According to r2SCAN, trigonal SnSi3 in P3m1, trigonal has a volume of 23.5 Å3/atom.
At the PET-MAD-S 1.6 (machine-learned potential) level, rhombohedral Mg5S4Se in R3m, rhombohedral shows a volume of 23.4 Å3/atom.
According to LDA, trigonal Al8Te3Se3S2 in P3m1, trigonal has a volume of 25.4 Å3/atom.
At the PET-MAD-S 1.6 (machine-learned potential) level, hexagonal Ru3Pt in P-6m2, hexagonal shows a volume of 14.0 Å3/atom.
At the PBEsol+D3(BJ) level, trigonal Cd3SeTe2 in P3m1, trigonal shows a volume of 30.7 Å3/atom.
At the WC level, fluorite-type SiO2 in Fm-3m shows a volume of 8.0 Å3/atom. When SiO2 (P3121) is measured, the volume is 12.56 Å³/atom (diffraction).
According to PBEsol, Fe3Co2Pd in P4/mmm has a volume of 11.7 Å3/atom.
At the PBEsol level, orthorhombic TlInTi2S6 in Pmm2, orthorhombic shows a volume of 22.6 Å3/atom.
At the PET-OMat-S (machine-learned potential) level, cubic RuSe2 in Pa-3, cubic shows a volume of 18.0 Å3/atom. Experimentally, RuSe2 (Pa-3) has a volume of 17.42 Å³/atom (diffraction).
At the PET-MAD-S 1.6 (machine-learned potential) level, monoclinic TiTa2NbC4 in P2/m, monoclinic shows a volume of 10.9 Å3/atom.
According to SevenNet-l3i5 (machine-learned potential), cubic LaCd3 in Fm-3m, cubic (pressure: 3 GPa) has a volume of 24.4 Å3/atom.
According to MACE-MPA-0 (machine-learned potential), rhombohedral Na4Tl2CSe in R-3m, rhombohedral has a volume of 24.7 Å3/atom.